DFT results

| Formula | Space group | Case | Method | Remark | Result | measured |
|---|---|---|---|---|---|---|
| CaSnPbCl6 | P312 | -2.4% biaxial strain in the (0001) plane | revTPSS | - | electron effective mass m* 0.63 m₀ | - |
| RbMg2AsSe | I-4m2, tetragonal | -1.5% (001) biaxial strain, out-of-plane dimension fixed | DFT (PBEsol) | - | strain-induced change in total energy 3.671 meV atom⁻¹; average in-plane normal stress (+ tensile, − compressive) -1.250 GPa | - |
| RbNaH2O2 | Pm, monoclinic | +1% equibiaxial strain in (001) | DFT (PBE) | - | calculated E_gap 2.5 eV | - |
| V2O5 | Pbam | at 10 GPa | PW91 | doubtful | electron effective mass m* 0.84 m₀ | - |
| KNi2In9 | P6/mmm, hexagonal | +2% equibiaxial strain in (11-20) | PET-OMat-S (machine-learned potential) | - | mean atomic volume 26 A^3/atom | unstrained KNi2In9 (P6/mmm): volume 23.64 Å³/atom (293 K, diffraction) |
| AgCd2AlTe4 | Amm2, orthorhombic | - | DFT (r2SCAN) | - | mean atomic volume 33 A^3/atom | - |
| VWN | P4/nmm, tetragonal | - | DFT (r2SCAN) | - | mean atomic volume 11 A^3/atom | - |
| Ta3Nb2N5 | Amm2, orthorhombic | +1% equibiaxial strain in (001) | optB88-vdW | - | density of states N(E) averaged over approximately EF ± 0.2 eV 0.055 states/eV per atom | - |